* Ta2B (I4/mcm): GGA-PBEsol lattice parameter along the a axis 5.755 Å, c 4.850 Å, ρ_calc 15.41 g/cm3, average nearest-neighbor distance 2.450 Å; vs lab value: a = 5.78, c = 4.86 Å (CuAl2 type (C16)), density 15.18 g/cm³ (C16, tetragonal, calculated from the unit cell)
* Al3InSc2N6 (Amm2), -2% (001) biaxial strain: GGA-PBE lattice parameter along the a axis 4.304 Å, unit-cell edge length b 4.309 Å, c 13.18 Å, ρ_calc 5.026 g/cm3, average nearest-neighbor distance 2.074 Å
* NbYCaBaO6 (F-43m): GGA-PBE lattice parameter along the a axis 8.425 Å, ρ_calc 5.056 g/cm3, average nearest-neighbor distance 2.214 Å
* TiTaNbCo9 (Amm2), -2% uniaxial strain along [100]: GGA-PBE lattice parameter along the a axis 3.547 Å, unit-cell edge length b 5.139 Å, c 15.42 Å, average nearest-neighbor distance 2.533 Å, minimum first-shell distance around Co 2.521 Å, longest Co bond length in the first coordination shell 2.604 Å
* Dy4Mn2Ga5 (P2/m): GGA-PBE lattice parameter along the a axis 6.995 Å, unit-cell edge length b 4.117 Å, c 8.014 Å, angle β between the conventional lattice vectors a and c 91.70 °
* M'-yttrium tantalate, -1% (010) biaxial strain: GGA-PBE lattice parameter along the a axis 5.093 Å, unit-cell edge length b 5.595 Å, c 5.279 Å, ρ_calc 7.417 g/cm3, average nearest-neighbor distance 1.980 Å, minimum first-shell distance around Y 2.262 Å; vs lab value: YTaO4 (M' monoclinic, P2/c): density 7.55 g/cm³ (lightly doped phosphor); YTaO4 (P2/c): a = 5.108 Å (powder XRD, on the paper's own axes)
* AlB2-type vanadium diboride: GGA-PBE lattice parameter along the a axis 2.996 Å, c 3.029 Å, ρ_calc 5.116 g/cm3, average nearest-neighbor distance 1.920 Å; vs lab value: a = 2.998 Å, density 5.05 g/cm³
* WGeSi (Cm), +0.8% [001] uniaxial strain: GGA-PBEsol lattice parameter along the a axis 8.629 Å, unit-cell edge length b 3.250 Å, c 12.74 Å, ρ_calc 11.08 g/cm3, average nearest-neighbor distance 2.624 Å, minimum first-shell distance around W 2.595 Å
* VAlTe4 (P-6m2): PBE+D3(BJ) lattice parameter along the a axis 3.646 Å, c 13.04 Å, ρ_calc 6.507 g/cm3, average nearest-neighbor distance 2.740 Å
* Ga4N2PAs (I-42m), +3% biaxial strain in the (110) plane: r²SCAN lattice parameter along the a axis 5.089 Å, c 10.33 Å, ρ_calc 5.129 g/cm3, average nearest-neighbor distance 2.146 Å, minimum first-shell distance around N 2.061 Å, longest N bond length in the first coordination shell 2.116 Å
* Al3CuGd (I4mm): GGA-PBEsol lattice parameter along the a axis 4.131 Å, c 10.56 Å, ρ_calc 5.561 g/cm3, average nearest-neighbor distance 2.514 Å; vs lab value: a = 4.141, c = 10.623 Å (single crystal, single-crystal X-ray diffraction)
* Sn2MgO3, isolated sheet, uniaxially strained by +2% along a shortest lattice vector: DFT-LDA lattice parameter along the a axis 5.496 Å, unit-cell edge length b 16.09 Å, average nearest-neighbor distance 2.044 Å, thickness d from the bottommost to the topmost atom 2.341 Å, minimum first-shell distance around O 1.964 Å, longest O bond length in the first coordination shell 2.241 Å
* Si2CN4 (Aea2): GGA-PBEsol lattice parameter along the a axis 5.508 Å, unit-cell edge length b 14.01 Å, c 4.874 Å, ρ_calc 2.194 g/cm3, average nearest-neighbor distance 1.498 Å; vs lab value: a = 5.44, b = 13.58, c = 4.81 Å (powder, diffraction, on the paper's own axes)
* NiCo2RuSi8 (C2/m): r²SCAN lattice parameter along the a axis 12.75 Å, unit-cell edge length b 3.787 Å, c 6.639 Å, ρ_calc 5.280 g/cm3, average nearest-neighbor distance 2.305 Å, angle β between the conventional lattice vectors a and c 99.76 °
* gallium vanadate (Cmmm): GGA-PBE lattice parameter along the a axis 6.357 Å, unit-cell edge length b 6.704 Å, c 2.883 Å, ρ_calc 4.992 g/cm3, average nearest-neighbor distance 1.895 Å
* Cd2AsF (R3m), pressurized to 2 GPa: GGA-PBE lattice parameter along the a axis 4.509 Å, c 13.38 Å, ρ_calc 6.737 g/cm3, average nearest-neighbor distance 2.532 Å, average distance from the Cd site to its 4 nearest neighbors 2.609 Å
* Ni8FeMn7 (Fmmm), -1% [100] uniaxial strain: GGA-PBE lattice parameter along the a axis 5.611 Å, unit-cell edge length b 11.33 Å, c 12.40 Å, ρ_calc 7.667 g/cm3, average nearest-neighbor distance 2.512 Å, minimum first-shell distance around Ni 2.504 Å
* MgCo4Ge (P-6m2), pressurized to 5 GPa: GGA-PBE lattice parameter along the a axis 4.093 Å, c 4.856 Å, ρ_calc 7.840 g/cm3, average nearest-neighbor distance 2.378 Å, minimum first-shell distance around Ge 2.363 Å, longest Ge bond length in the first coordination shell 2.652 Å
* Ga4CoTh (Cmcm): r²SCAN lattice parameter along the a axis 4.139 Å, unit-cell edge length b 15.61 Å, c 6.556 Å, ρ_calc 8.938 g/cm3, average nearest-neighbor distance 2.554 Å
* vanadium aluminum carbide MAX phase (P6_3/mmc): GGA-PBE lattice parameter along the a axis 2.906 Å, c 13.13 Å, ρ_calc 4.872 g/cm3, average nearest-neighbor distance 2.196 Å; vs lab value: a = 2.911, c = 13.101 Å (single crystal, single-crystal X-ray diffraction), density 4.81 g/cm³ (polycrystal)
* ZnCa2Ge3H2 (Pm), -0.8% (100) biaxial strain: GGA-PBE lattice parameter along the a axis 4.800 Å, unit-cell edge length b 4.129 Å, c 7.138 Å, ρ_calc 4.290 g/cm3, average nearest-neighbor distance 2.068 Å, minimum first-shell distance around Zn 1.745 Å
* Ni11Fe12C6 (Fm-3m): GGA-PBE lattice parameter along the a axis 10.39 Å
* Cs2CuInBr6 (I4/mmm), +0.75% biaxial strain in the (110) plane: GGA-PBE lattice parameter along the a axis 8.108 Å, c 10.73 Å, ρ_calc 4.348 g/cm3, average nearest-neighbor distance 2.827 Å, minimum first-shell distance around Cu 2.356 Å, longest Cu bond length in the first coordination shell 2.356 Å
* PtNi7Ge2Si6 (Pm), -1.2% biaxial strain in the (010) plane: GGA-PBEsol lattice parameter along the a axis 5.161 Å, unit-cell edge length b 3.441 Å, c 11.22 Å, ρ_calc 7.660 g/cm3, average nearest-neighbor distance 2.292 Å, minimum first-shell distance around Si 2.225 Å
* Zn3Cd2Mg2O7 (R3m), +1.2% (0001) biaxial strain: GGA-PBE lattice parameter along the a axis 3.389 Å, c 58.16 Å, ρ_calc 5.009 g/cm3, average nearest-neighbor distance 2.022 Å, minimum first-shell distance around Zn 1.974 Å, longest Zn bond length in the first coordination shell 2.056 Å
* ordered NiP0.5As0.5 (Amm2), +3% [010] uniaxial strain: GGA-PBEsol lattice parameter along the a axis 4.875 Å, unit-cell edge length b 3.600 Å, c 17.96 Å, ρ_calc 7.058 g/cm3, average nearest-neighbor distance 2.321 Å, minimum first-shell distance around P 2.265 Å
* CsCl-type PdMg: GGA-PBE lattice parameter along the a axis 3.188 Å, ρ_calc 6.702 g/cm3, average nearest-neighbor distance 2.761 Å; vs lab value: a = 3.16 Å (diffraction)
* Nb2Zr4CN5 (Pm), +1% (100) biaxial strain: GGA-PBEsol lattice parameter along the a axis 5.493 Å, unit-cell edge length b 3.222 Å, c 7.868 Å, ρ_calc 7.545 g/cm3, average nearest-neighbor distance 2.235 Å, minimum first-shell distance around Nb 2.211 Å
* Bi2Te3, sheet: GGA-PBEsol lattice parameter along the a axis 4.346 Å, average nearest-neighbor distance 3.080 Å, thickness d from the bottommost to the topmost atom 7.506 Å, minimum first-shell distance around Te 3.043 Å, longest Te bond length in the first coordination shell 3.229 Å
* chromium niobate (I-4m2), +0.5% (110) biaxial strain: r²SCAN lattice parameter along the a axis 3.899 Å, c 9.513 Å, ρ_calc 4.798 g/cm3, average nearest-neighbor distance 1.981 Å, minimum first-shell distance around O 1.975 Å, longest O bond length in the first coordination shell 2.007 Å
* V2OTeI2 (P4mm), pressurized to 2 GPa: r²SCAN+rVV10 lattice parameter along the a axis 3.856 Å, c 8.759 Å, ρ_calc 6.365 g/cm3, average nearest-neighbor distance 2.496 Å, minimum first-shell distance around V 1.945 Å, longest V bond length in the first coordination shell 1.945 Å
* Sr2ZrTiO6 (I4/m): GGA-PBEsol lattice parameter along the a axis 5.618 Å, c 8.085 Å, ρ_calc 5.340 g/cm3, average nearest-neighbor distance 2.099 Å